Computed values

Cd(OCN)2 in P-3m1, no. 164 by r2SCAN+rVV10 → average volume per atom 15 Å3/atom
SbSiTe3 in R-3, no. 148 by HSE06 → average volume per atom 35 Å3/atom
Sc4PS2 in Cmcm, no. 63 by r²SCAN → average volume per atom 19 Å3/atom
K2Pb2Te3 in Pnma, no. 62 by r2SCAN+rVV10 → average volume per atom 38 Å3/atom
KAg2SbS4 in I-42m, no. 121 by HSE06 → average volume per atom 26 Å3/atom [expt.: volume = 25.01 Å³/atom (diffraction)]
Bi2In3O8 in C2/m, no. 12 by r²SCAN → average volume per atom 15 Å3/atom
LiCu2O2 in Pnma by r²SCAN → average volume per atom 10 Å3/atom
MgHgTe2 in I-42d, no. 122 by r²SCAN → average volume per atom 35 Å3/atom